First-principles data

At the PET-MAD-S 1.6 (machine-learned potential) level, Ba2ZnIn (space group Fm-3m) shows a formation energy of -0.37 eV/atom.

According to rev-vdW-DF2, the (100) facet of WRhPtNi (space group I-4m2) (3.8 Å thick) has a work function of 5.41 eV.

According to r²SCAN, TaNb4Ti2C7 (space group R-3m) has a lattice constant a of 3.141 Å and a lattice constant c of 53.76 Å.

At the r2SCAN+SOC level, MgLa3Pt2AuIn2 (space group Amm2) shows a density of states within about 0.2 eV of the Fermi level of 0.659 states/eV per atom.

According to v2-sregTM, the (010) surface of Au3InAl (space group P21/m) (4.3 Å film) has a work function of 4.39 eV.

At the LAK level, Cu3Sn (space group P63/mmc) shows a density of states within about 0.4 eV of the Fermi level of 0.251 states/eV per atom.

At the sX-LDA level, the (010) facet of Cd2HgSSe2 (space group Cmc21) (11.0 Å thick) shows an electron affinity of 4.81 eV.

At the HSE03 level, a sheet of Sb2SSe2 (space group R3m) (2 layers) shows a computed band gap of 0.59 eV. In the lab, Sb2SSe2 (alloy, Pnma) shows a band gap of 1.25 eV (nanostructure, optical absorption).

At the HSE level, the Hf_Sc defect in Sc2CdSe4 (space group I41/amd) (substitution level 1/8) (remark: doubtful: a missing or small moment may come from starting with too little spin, or none) shows a computed gap between filled and empty levels of 0.000 eV.

According to r²SCAN, the (001) surface of CsHg2GaSe4 (space group I222) (9.1 Å film) has an ionization potential of 5.75 eV.

At the PET-OMat-S+D3(BJ) (machine-learned potential) level, the In_Cd defect in ordered Cd0.25Zn0.75S0.5Se0.5 (space group Cm) (substitution level 1/4) shows a substitution energy of 0.67 eV.

According to r2SCAN+SOC, NbTi2Si2C5 (space group P3m1) has a density of states within about 0.4 eV of the Fermi level of 0.308 states/eV per atom.

At the LDA level, Cu substituting for Ta (site 1 of 2) in SrTa4O11 (space group P6322) (1 in 8) (remark: doubtful: it includes the strain energy of another functional's geometry) shows a substitution energy of 12.54 eV.

According to GGA-PBEsol, the neutral V_Ag defect (next to 6 Ag, 4 Au and 2 Pt) in PtAuAg2 (space group Pmm2) (32-atom simulation cell, with respect to the elemental phases) has a formation energy of 1.12 eV.

At the HISS level, the (100) facet of ZnInNO (space group Pca21) (11.7 Å thick) shows an ionization potential of 6.32 eV.

According to SOGGA, the (010) facet of AlNbO4 (space group C2/c) (15.1 Å thick) has an ionization potential of 6.91 eV.

According to HSE, RhAsS (space group P213) has a lattice constant a of 5.773 Å, a density of 7.247 g/cm³, a mean distance to the nearest neighbour of 2.320 Å and a shortest distance between two atoms of 2.281 Å. Measurements on RhAsS (pyrite-type derivative) find a density of 7.22 g/cm³ (298 K, X-ray density).

At the r²SCAN level, Sr2Pd3ZnGa4 (space group P-4m2) shows a volume of 20.0 Å³/atom.

According to BEEF-vdW, Pb substituting for Ta (site 3 of 3) in Ta5W3 (space group P4/mmm) (1 in 20) has a density of states within about 0.4 eV of the Fermi level of 0.897 states/eV per atom.

At the r²SCAN level, the neutral H_i defect in Zr5Ag (space group P4/mmm) (Ag-rich limit, 24-atom supercell) shows a formation energy of -0.78 eV.

At the WC level, the (11-20) facet of K4HgP2 (space group R-3m) (8.4 Å thick) (remark: doubtful: it includes the strain energy of another functional's geometry) shows a surface energy of 0.40 J/m2.

According to r²SCAN, the Sb_Se defect in ordered Mg0.25Cd0.75Se (space group P-43m) (substitution level 1/16) has a substitution energy of 2.88 eV.

According to r²SCAN, Ni substituting for Cu (site 3 of 3) in Cu5Si2S7 (space group P1) (1 in 10) has a substitution energy of 0.02 eV.

At the r²SCAN level, Mn2Cr3AlSe8 (space group R-3m) shows a lattice constant a of 7.559 Å and a lattice constant c of 18.41 Å.